Crystal & Space group & System & Theory & Average volume per atom [Å^3/atom] & experiment \\
\hline
hexagonal Nb$_{4}$VSe$_{8}$ & P6$_{3}$/mmc & at a pressure of 4 GPa & PET-OMat-S (machine-learned potential) & 19.9 & - \\
Zn3S2Se & Cc & - & Stillinger-Weber (force field) & 21.0 & - \\
tetragonal Ru$_{4}$Pt$_{2}$NiAl$_{7}$ & P4mm & -2.4% [110] uniaxial strain & DFT-PBEsol & 13.1 & - \\
tetragonal ordered Ta$_{0.5}$Nb$_{0.5}$Co$_{3}$ & P4/mmm & - & SCAN & 11.6 & - \\
rock salt silver chloride & - & initial space group P21/m & GFN1-xTB (tight binding) & 21.7 & volume = 21.33 Å³/atom (diffraction) \\
KLuS2 & R-3m & - & revTPSS & 22.7 & volume = 24.61 Å³/atom (301 K, diffraction) \\
C49-titanium disilicide & - & - & MACE-MPA-0 (machine-learned potential) & 14.3 & TiSi2 (Fddd): volume = 14.14 Å³/atom (diffraction) \\
tetragonal PbHgSSe & P4/mmm & - & PET-OMat-S (machine-learned potential) & 25.9 & - \\
monoclinic HfSn$_{3}$S$_{8}$ & C2/m & +1% (100) biaxial strain & MACE-MPA-0+D3(BJ) (machine-learned potential) & 22.3 & - \\
TaWAl6 & P-6m2 & - & PET-OMat-S (machine-learned potential) & 15.8 & - \\
half-Heusler titanium cobalt antimonide & - & at a pressure of 2 GPa & rev-vdW-DF2 & 16.9 & - \\
monoclinic CoPt$_{3}$GeSi$_{3}$ & Pm & - & DFT-PBEsol & 14.4 & - \\